Computed values

1. NbCo4Pt (F-43m), +3% biaxial strain in the (001) plane: PET-OMat-S (machine-learned potential) volume 13.0 Å³ per atom
2. rhombohedral SrIn₂CdCl₆ (R3, #146): PBEsol elastic constant C33 20.95 GPa, elastic constant C44 8.52 GPa, Poisson's ratio (Hill average) 0.383, longitudinal speed of sound in a polycrystal 2.962 km/s, transverse speed of sound in a polycrystal 1.290 km/s, elastic Debye temperature 140.1 K
3. carbon dioxide phase III: r2SCAN+D3(BJ) (remark: doubtful: two programs disagree under rVV10) volume 13.9 Å³ per atom [experimental value: CO2 (Pa-3): volume = 14.82 Å³/atom (150 K, diffraction)]
4. AgCu4CoSn2 (Pmm2), -2% biaxial strain in the (010) plane: SevenNet-l3i5 (machine-learned potential) volume 14.8 Å³ per atom